Computed values

Compound  Symmetry  Case  expt.  Functional  Remark  Cell volume per atom [Å³ per atom]
theta-Al2Cu  I4/mcm  at 9 GPa  Al2Cu (I4/mcm) at ambient pressure: volume = 14.96 Å³/atom (diffraction)  EAM (force field)  -  13.9
MgZnO2  Cm  +0.75% uniaxial strain along [100]  -  DFT-LDA  -  11.7
Sr2MnO3Cl  P4/nmm  spins ferromagnetic  Sr2MnO3Cl (P4/nmm): volume = 15.54 Å³/atom (diffraction)  DFT (PBEsol)  -  15.3
wurtzite MgO  -  biaxial ε<sub>∥</sub> = +1%, (10-10) plane  unstrained MgO (Fm-3m): volume = 9.35 Å³/atom (300 K, diffraction)  PET-OMAD-S (machine-learned potential)  -  12.0
rutile RuO<sub>2</sub>  -  -1% strain applied along the [001] axis  unstrained RuO2 (P42/mnm): volume = 10.46 Å³/atom (diffraction)  GFN1-xTB (tight binding)  -  10.5
Sn<sub>2</sub>AsF  #31  -  -  rev-vdW-DF2  -  25.4
LiC  #71  -  volume = 11.99 Å³/atom (diffraction)  DFT (PBEsol)  -  11.4
Al<sub>2</sub>LuYO<sub>6</sub>  #164  biaxial ε<sub>∥</sub> = -1%, (10-10) plane  -  r2SCAN meta-GGA  -  11.4
ordered Sc<sub>0.5</sub>Al<sub>0.5</sub>N  #166  biaxial ε<sub>∥</sub> = +3.6%, (10-10) plane  -  DFT (PBE)  -  10.5
ordered Hf<sub>0.75</sub>Ti<sub>0.25</sub>N  #221  biaxial ε<sub>∥</sub> = -1.5%, (001) plane  -  r2SCAN meta-GGA  -  10.8
NbKSe<sub>2</sub>  #194  biaxial ε<sub>∥</sub> = -3%, (0001) plane  unstrained NbKSe2 (P63/mmc): volume = 22.34 Å³/atom (diffraction)  DFT (PBE)  -  22.2
B20-type MnGe  -  biaxial ε<sub>∥</sub> = -1.5%, (001) plane  -  DFT (PBEsol)  -  12.6
Pt<sub>3</sub>CoFe<sub>4</sub>  #139  biaxial ε<sub>∥</sub> = +2.4%, (001) plane  -  DFT (PBE)  -  13.6
TaVO5  Pm  at 12 GPa  TaVO5 (Pnma) at ambient pressure: volume = 16.19 Å³/atom (diffraction)  PET-OMat-S (machine-learned potential)  -  11.5
Pt<sub>12</sub>FeMn<sub>3</sub>  #123  -  -  PET-OMat-S (machine-learned potential)  -  15.1
Ga<sub>3</sub>AuLa  #119  -  -  PET-MAD-S 1.6 (machine-learned potential)  -  20.2
KTe<sub>2</sub>Se<sub>6</sub>  #166  -  -  r2SCAN meta-GGA  -  34.8
Al<sub>2</sub>CoRh  #123  +0.75% strain applied along the [100] axis  -  MACE-MPA-0 (machine-learned potential)  -  12.7
ordered Ge<sub>0.25</sub>Si<sub>0.75</sub>  #160  under an applied pressure of 1 GPa  -  PET-OMAD-S (machine-learned potential)  -  20.4
Al3B4N7  Cm  at 8 GPa  -  rVV10  doubtful: the cell isn't fully relaxed  9.6
Ge<sub>3</sub>Bi<sub>2</sub>Te<sub>6</sub>  #160  -  volume = 28.37 Å³/atom (diffraction)  rev-vdW-DF2  -  30.7
ZrHf<sub>3</sub>S<sub>4</sub>Se<sub>4</sub>  #156  biaxial ε<sub>∥</sub> = +0.8%, (0001) plane  -  PBE+D3(BJ)  -  23.2
ordered W<sub>0.5</sub>Mo<sub>0.5</sub>Te<sub>2</sub>  #187  biaxial ε<sub>∥</sub> = -0.8%, (0001) plane  -  rev-vdW-DF2  -  25.1
NbTaSb<sub>2</sub>O<sub>10</sub>  #6  biaxial ε<sub>∥</sub> = +2.4%, (001) plane  -  PET-MAD-S 1.6 (machine-learned potential)  -  14.1
ordered Mg<sub>0.4</sub>Zn<sub>0.6</sub>O  #44  +2% strain applied along the [100] axis  -  DFT (PBEsol)  -  11.9
Cu<sub>2</sub>H<sub>2</sub>OS  #6  -2.4% strain applied along the [010] axis  -  PET-OMat-S+D3(BJ) (machine-learned potential)  doubtful: it relaxed to a cell whose proportions differ from the given one's by over 8%  10.6
Pd<sub>3</sub>FeB<sub>4</sub>  #6  -  -  DFT (PBEsol)  -  9.6
NbV3C2N2  Pmm2  -  -  DFT (PBEsol)  -  9.3
Ti<sub>2</sub>SrBaO<sub>6</sub>  #123  biaxial ε<sub>∥</sub> = -1.5%, (001) plane  -  DFT (PBEsol)  -  12.0
ordered Si<sub>0.375</sub>Ge<sub>0.625</sub>  #215  -  -  PET-OMAD-S (machine-learned potential)  -  21.6
TiTa<sub>5</sub>C<sub>6</sub>  #12  biaxial ε<sub>∥</sub> = +3%, (001) plane  -  r2SCAN meta-GGA  -  11.5
La<sub>2</sub>Si<sub>3</sub>O<sub>9</sub>  #176  -  -  PBE+D3(BJ)  -  14.5